First-principles data

tetragonal calcium ruthenium copper silicide (CaRuCuSi2) (space group I-4m2, no. 119) / PBEsol / near-Fermi-level density of states (DOS, window half-width ≈ 0.2 eV): 0.545 states/eV per atom / Hill shear modulus: 61.34 GPa / E_Hill: 157.1 GPa / C11: 185.2 GPa / C12: 71.32 GPa / C13: 93.34 GPa
L12 PtFe3 (space group Pm-3m, no. 221), -1.2% (110) biaxial strain / PBEsol+DMFT / maximum long-time d-shell magnetic moment in the paramagnetic phase: 2.291 μB / max. instantaneous d moment: 2.653 μB
PdTe2 (space group P-3m1), -0.75% uniaxial strain along [0001] / LDA / near-Fermi-level density of states (DOS, window half-width ≈ 0.2 eV): 0.477 states/eV per atom / mean carrier speed at the Fermi energy: 6.756 10⁵ m/s / elastic strain energy: 0.246 meV atom⁻¹ / applied uniaxial stress (σ > 0 for tension): -0.440 GPa
cubic intermetallic MgTiZnPt (space group F-43m, no. 216) / OFR2 / enthalpy of formation: -0.59 eV atom⁻¹
trigonal BeBaPH (space group P3m1, no. 156) / MACE-MPA-0 (machine-learned potential) / C44: 43.52 GPa / Hill-averaged Poisson ratio: 0.218 / longitudinal acoustic velocity (polycrystalline average): 4.790 km s⁻¹ / transverse elastic wave velocity in the polycrystal: 2.876 km s⁻¹ / Debye temperature from elastic constants: 362.0 K
trigonal SiGe4C (space group P3m1, no. 156) / LDA / C33: 229.9 GPa / C44: 60.56 GPa / Hill-averaged Poisson ratio: 0.229 / empirically estimated Vickers hardness: 9.576 GPa / longitudinal acoustic velocity (polycrystalline average): 5.938 km s⁻¹ / transverse elastic wave velocity in the polycrystal: 3.521 km s⁻¹
orthorhombic Sc2S2Se (space group Immm, no. 71) / LDA / atomic volume: 21.3 Å3/atom
Au2AgZn (space group P4/mmm) / HSE06 / near-Fermi-level density of states (DOS, window half-width ≈ 0.2 eV): 0.233 states/eV per atom / mean carrier speed at the Fermi energy: 12.89 10⁵ m/s
hexagonal Ta2N (space group P-31m, no. 162) / PBEsol / lowest optical phonon frequency at Γ (imaginary shown as negative): 112.5 cm^-1
VN2S6 (space group R3) / r2SCAN+D3(BJ) (remark: without LO-TO splitting) / highest optical phonon frequency at Γ: 772 cm^-1
rhombohedral intermetallic Mn3Pt (space group R-3m, no. 166) / r2SCAN / calculated E_gap: 0.00 eV [experiment: Mn3Pt (cubic L1_2, Pm-3m): band gap = 0 eV (metallic, no gap)]
2H delafossite AlAuO2 / LDA+U / atomic volume: 10.8 Å3/atom
orthorhombic intermetallic NbW2Mo9 (space group Immm, no. 71), +1.5% (010) biaxial strain / PBEsol (remark: without LO-TO splitting) / highest optical phonon frequency at Γ: 270 cm^-1
Ba2BO3Cl (space group P-3m1) / HSE06 / atomic volume: 20.1 Å3/atom
LaCuO3 (space group Ama2) / PBEsol (remark: doubtful) / ε(0): 14.8
trigonal hafnium niobium sulfide (Hf3NbS8) (space group P-3m1, no. 164) / r2SCAN+rVV10 / near-Fermi-level density of states (DOS, window half-width ≈ 0.4 eV): 0.330 states/eV per atom